Computed values

Measurements on undoped MgCl2 (R-3m) find a band gap of 7.5 eV (estimated from Cl K X-ray emission and absorption spectra). PBEsol+D3(BJ) predicts that a neutral vacant chlorine site in α-magnesium dichloride in R-3m (periodic cell with 36 atoms) (remark: doubtful: a missing or small moment may come from starting with too little spin, or none) has a calculated widest band gap in the vicinity of the Fermi level of 3.726 eV and a calculated highest occupied to lowest unoccupied eigenvalue gap of 0.000 eV.
HSE06@PBE predicts that a (0001)-oriented Ga<sub>3</sub>NO<sub>3</sub> surface in P6<sub>3</sub>/m (7.8 Å thin film) has a calculated E<sub>g</sub> of 2.1 eV.
DFT (r2SCAN) gives silver at the rhenium position in Re<sub>2</sub>C in P6<sub>3</sub>/mmc (dopant: Ag, 25%) a D(E) averaged from about 0.4 eV below to about 0.4 eV above E<sub>F</sub> of 0.505 states/eV per atom.
MACE-MPA-0 (machine-learned potential) gives a (11-20)-oriented CsRbI<sub>2</sub> surface in R-3m (8.1 Å thin film) a γ<sub>surf</sub> of 0.2 J/m².
GFN1-xTB (tight binding) predicts that ZrGeSi<sub>4</sub>N<sub>8</sub> in Pm has an average volume per atom of 12 A^3/atom.
PET-OMat-S+D3(BJ) (machine-learned potential) predicts that In<sub>5</sub>P<sub>4</sub>Sb in R3m (remark: without LO-TO splitting) has a highest optical phonon frequency at Γ of 322 cm^-1.
When C (Fd-3m) is measured, the band gap is 5.5 eV (diamond). PBE+D3(BJ) predicts that C in Fd-3m has a calculated E<sub>g</sub> of 4.2 eV.
revPBE predicts that the (11-20) surface of Zn4S3Se in P3m1 (7.7 Å film) (remark: doubtful: it includes the strain energy of another functional's geometry) has a γ<sub>surf</sub> of 0.3 J/m².
Experiment gives Fe3Sn (P63/mmc) an ordered moment of 2.27 μB (single crystal, for Fe, 2 K, SQUID saturation magnetisation per Fe). DFT (LDA) predicts that Fe<sub>3</sub>Sn in Fm-3m has a D(E) averaged from about 0.4 eV below to about 0.4 eV above E<sub>F</sub> of 0.971 states/eV per atom, a spin polarization around the Fermi energy of -27.01 % and a largest single-site spin moment (m<sub>max</sub>) of 2.524 μ_B.
SevenNet-0 (machine-learned potential) predicts that Li<sub>5</sub>Al<sub>4</sub> in P-3m1 has a bulk modulus of 39 GPa.
DFT-PBEsol predicts that gallium at the zinc position (site 3 of 3) in MgZnO<sub>2</sub> in C2 (1 out of 9) has a substitution energy E<sub>sub</sub> of 0.0 eV.
PBE0 gives Mn<sub>2</sub>VPO<sub>7</sub> in Cm a largest single-site spin moment (m<sub>max</sub>) of 4.003 μ_B.
In experiments on SiO2 (P3221), the formation enthalpy is -910.9 kJ/mol, or -3.147 eV/atom (low quartz (α-quartz), 298 K). PW91 predicts that alpha-quartz silicon dioxide in P3<sub>2</sub>21 (remark: doubtful: it includes the strain energy of another functional's geometry) has a ΔE<sub>f</sub> of -2.6 eV atom⁻¹.
DFT (r2SCAN) predicts that a neutral Sb vacancy (site 2 of 2) in In5P3Sb2 in Cm (30-atom cell, from the pure elements) (remark: doubtful) has an energy of formation of 2.3 eV.
PBE+D3 predicts that a neutral H vacancy in HAlO2 in Cmc21 (under +0.8% of biaxial strain in the (010) plane, 32-atom cell) has a cell spin magnetic moment of 1 μ_B and a largest single-site spin moment (m<sub>max</sub>) of 0.632 μ_B.
PET-OMat-S (machine-learned potential) predicts that Ag3Cu2AuIn2 in Pmm2 has a ΔE<sub>f</sub> of 0.1 eV atom⁻¹.
revPBE predicts that hafnium oxysulfide in P2<sub>1</sub>3 has a calculated widest band gap in the vicinity of the Fermi level of 2.966 eV and a calculated highest occupied to lowest unoccupied eigenvalue gap of 2.966 eV.
vdW-DF-C09 gives SrCaTiSnO<sub>6</sub> in Pmmm a calculated E<sub>g</sub> of 2.9 eV.
MS2 predicts that a neutral vacant nitrogen site (site 2 of 2) in TaNbN in Cm (periodic cell with 27 atoms) has a D(E) averaged from about 0.4 eV below to about 0.4 eV above E<sub>F</sub> of 0.456 states/eV per atom.
DFT-PBE predicts that the (110) surface of Ti2ZnSi in Pmmm (8.9 Å film) has a workfunction of 4.5 eV.
PET-MAD-S 1.6 (machine-learned potential) gives Sn<sub>2</sub>Ge<sub>2</sub>SeS<sub>2</sub>Te in Pm (remark: doubtful: it includes the strain energy of another functional's geometry) a ΔE<sub>f</sub> of -0.3 eV atom⁻¹.
WC gives the (010) surface of TiSi in Cmmm (10.5 Å film) (remark: doubtful: it includes the strain energy of another functional's geometry) a γ<sub>surf</sub> of 1.4 J/m².
DFT (LDA) gives a free-standing 2D crystal of SiH in P-3m1 (layer count 3) a calculated E<sub>g</sub> of 1.9 eV.
DFT (LDA) gives NiCoS<sub>2</sub> in P-3m1 a D(E) averaged from about 0.2 eV below to about 0.2 eV above E<sub>F</sub> of 0.862 states/eV per atom and an average electron speed at the Fermi level of 3.134 10⁵ m/s.
PBE0@PBE predicts that a free-standing 2D crystal of BiSbI<sub>6</sub> in P312 (1-layer) has a calculated smallest direct gap of 3.777 eV.
In the lab, Mn3Si (Fm-3m) shows an ordered moment of 1.7 μB (DO3, for Mn, B site, neutron diffraction). DFT-PBEsol gives Mn3Si in Fm-3m (remark: doubtful) a D(E) averaged from about 0.4 eV below to about 0.4 eV above E<sub>F</sub> of 0.858 states/eV per atom, a spin polarization around the Fermi energy of 69.68 % and a largest single-site spin moment (m<sub>max</sub>) of 2.235 μ_B.
SevenNet-0 (machine-learned potential) predicts that the (001) surface of BaGeO3 in P212121 (19.3 Å film) has a γ<sub>surf</sub> of 0.4 J/m².
DFT (r2SCAN) gives a neutral B interstitial in Ga2BAs3 in P3m1 (24-atom cell) (remark: doubtful) a cell spin magnetic moment of 0.330 μ_B and a largest single-site spin moment (m<sub>max</sub>) of 0.035 μ_B.
PET-OMat-S (machine-learned potential) gives zirconium cobalt hydride in Cmcm an average volume per atom of 8 A^3/atom.
DFT-PBE gives a (0001)-oriented hexagonal lanthanum(III) oxide surface (12.1 Å thin film) an ionization potential (IP) of 5.4 eV.
DFT (r2SCAN) gives a (11-20)-oriented YLuO<sub>3</sub> surface in P3m1 (3.6 Å thin film) a calculated E<sub>g</sub> of 3.2 eV.
DFT-PBEsol gives a neutral Si vacancy (site 3 of 7) in Ta2W2GeSi7 in Cm (36-atom cell) a D(E) averaged from about 0.4 eV below to about 0.4 eV above E<sub>F</sub> of 0.315 states/eV per atom.